Computed values

compound & space group & case & method & result & observed \\
\hline
Si5O4Se6 & C2221 & - & r²SCAN & mean atomic volume 28 A^3/atom & - \\
orthorhombic TaW & Cmmm & (010) facet & r²SCAN & specific surface energy 3.0 J m⁻² & - \\
monoclinic NaSiSe2 & P2/c & (010) facet & r²SCAN & specific surface energy 0.3 J m⁻² & - \\
rhombohedral NiGe(OH)6 & R-3 & - & r2SCAN+U & calculated smallest direct band-gap energy E_g,dir 4.34 eV; calculated band gap with SOC 4.34 eV & - \\
HfSnO3 & R-3 & - & r²SCAN & ρ_calc 6.36 g/cc; ΔE vs. competing phases 119 meV atom⁻¹; energy of cohesion 6.35 eV atom⁻¹ & - \\
orthorhombic magnesium telluride (MgTe) & Cmcm & - & HSE06+D3 & calculated smallest direct band-gap energy E_g,dir 3.04 eV; calculated band gap with SOC 2.83 eV; ρ_calc 3.73 g/cc; ΔE vs. competing phases 215 meV atom⁻¹ & MgTe (F-43m): band gap = 3.6 eV; MgTe (wurtzite, P63mc): density = 3.85 g/cm³; MgTe (zincblende, F-43m): band gap = 3.4 eV (direct, low temperature) \\
tetragonal KZnGaP2 & I-4m2 & - & r²SCAN & ΔE_f -0.5 eV atom⁻¹ & - \\
rhombohedral BiNb2S4 & R-3m & - & r2SCAN+rVV10 & ρ_calc 6.04 g/cc; ΔE vs. competing phases 21 meV atom⁻¹; energy of cohesion 5.14 eV atom⁻¹; Fermi-level density of states 0.51 per eV per atom & - \\
hexagonal Ti5In2B8 & P-6m2 & - & r²SCAN & ΔE_f -0.9 eV atom⁻¹ & - \\
orthorhombic UGeTe4 & Cmc21 & (010) facet & r2SCAN+rVV10 & EA (semi-local DFT) 4.47 eV; E_vac − E_VBM (semilocal DFT) 4.91 eV & - \\
Ca8AlV3O16 & P-1 & - & r2SCAN+U & ρ_calc 3.82 g/cc; ΔE vs. competing phases 28 meV atom⁻¹ & - \\
monoclinic Ba8V7O22 & C2/m & - & r2SCAN+U & ρ_calc 5.42 g/cc; ΔE vs. competing phases 0 meV atom⁻¹ & - \\